ordered Hf0.5Zr0.5SeH2 (space group #6) / DFT-PBEsol / calculated bandgap 0.19 eV
BFN (space group #225) / SCAN0 (remark: not the ground state) / calculated bandgap 3.93 eV
Ir1 Pt2 Sn4 (space group #166) / DFT-HSE06 / calculated bandgap 0.00 eV
Br6 Ge1 Rb1 Sb1 (space group #149), (11-20) slab, 7.2 Å slab / sX-LDA / calculated bandgap 3.05 eV
ZrRuAl (space group Cmcm) / DFT-r2SCAN / calculated bandgap 0.00 eV
Bi1 Br6 Hg1 Rb1 (space group #149) / HSEsol / calculated bandgap 3.36 eV
Se12 Ta7 (space group #12) / HSE06+D3(BJ) / calculated bandgap 0.00 eV
ZrMnGe, (001) film, about 14 Å thick (on the ordered crystal's own axes), with Ta for the outermost Zr / PBEsol+DMFT / calculated bandgap 0.00 eV
LiO2Cl (space group P42/ncm), sheet, 2 layers / PBEsol+D3(BJ) / calculated bandgap 2.95 eV
Pd3 Pt3 Rh1 (space group #148) / DFT-PBEsol / calculated bandgap 0.00 eV
P1 S2 Sc4 Si1 (space group #119) / DFT-PBEsol / calculated bandgap 0.00 eV
Hg1 Tl1 (space group #221), (110) slab, 13.3 Å slab / DFT-HSE06 / calculated bandgap 0.00 eV
wurtzite-derived orthorhombic zinc tin nitride (space group #33), (100) slab, 8.8 Å slab / DFT-PBEsol / calculated bandgap 0.23 eV
pyrite-type palladium pernitride / DFT-HSE06 (remark: doubtful) / calculated bandgap 0.63 eV
CaRh2GeP (space group I4mm), (100) surface, 10.1 Å film / DFT-HSE06 / calculated bandgap 0.00 eV
MgCN2 (space group R-3m), (11-20) surface, 8.2 Å film / SCAN / calculated bandgap 3.91 eV
Mo1 Se4 Ta1 (space group #51), two-dimensional structure, 3 layers thick / rVV10 / calculated bandgap 0.00 eV
F1 I1 Rb1 (space group #139), (101) slab, 8.1 Å slab / DFT-HSE06 / calculated bandgap 2.58 eV
Ca1 La2 Pd1, film with its surfaces parallel to the (100) planes, film thickness ~11 Å, plane indexed on the ordered lattice / DFT-HSE06 / calculated bandgap 0.00 eV
Cd1 Ge1 K2 Se4 (space group #121), (100) slab, 4.0 Å slab / DFT-HSE06 / calculated bandgap 2.94 eV
Au2Al (space group I41/amd), (001) surface, 11.4 Å film / DFT (LDA) / calculated bandgap 0.00 eV; vs experiment: bulk Au2Al (phase not stated): band gap = 0 eV (metallic, no gap)
Pb3 S2 Te1 (space group #15) / LAK / calculated bandgap 1.09 eV
double perovskite barium calcium tungstate (space group #225), (110) slab, 8.9 Å slab / DFT-HSE06 / calculated bandgap 3.75 eV; vs experiment: bulk Ba2CaWO6 (I4/m): optical gap = 3.6 eV (at room temperature, from the onset of optical absorption)
Fe1 Ga1 Ir1 Ti1 (space group #216), (110) slab, 4.2 Å slab / DFT-HSE06 (remark: doubtful) / calculated bandgap 0.00 eV